First-principles data

According to PET-OMat-S (machine-learned potential), Ta incorporated on the Ni sublattice (Ta$_{Ni}$) in Ni$_{2}$In$_{3}$ (P-3m1) (substituted fraction x = 1/12) has an energy of substitution of 2.09 eV.
According to N12, ordered PbS$_{0.75}$Se$_{0.25}$ (Fmm2) has a calculated maximum gap around the Fermi energy of 0.541 eV and a calculated E$_{gap}$ (HOMO-LUMO) of 0.541 eV.
In the lab, CaSnO3 (R-3) shows a band gap of 4.4 eV (powder, optical absorption). At the hybrid DFT (HSE06) level, CaSnO$_{3}$ (R-3) shows a calculated maximum gap around the Fermi energy of 4.796 eV and a calculated E$_{gap}$ (HOMO-LUMO) of 4.796 eV.
According to hybrid DFT (HSE06), the (100) surface of LiInS2 (Pna21) (13.8 Å film) has a mean nearest-neighbour distance of 2.394 Å, a slab thickness between the outermost nuclei of 11.98 Å and a minimum atomic pair distance r$_{min}$ of 2.295 Å.